First-principles data

| compound | symmetry | system | theory | result | measured |
|---|---|---|---|---|---|
| monoclinic Sr₂V₂O₇ | C2/m | constrained to the Ba₂V₂O₇ lattice | r²SCAN | calculated band gap 3.61 eV | unstrained Sr2V2O7 (P-1): band gap 2.97 eV (powder, UV-visible absorption edge) |
| WSSe | R3m | at 4 GPa | LDA | volume 17.0 Å³/atom | - |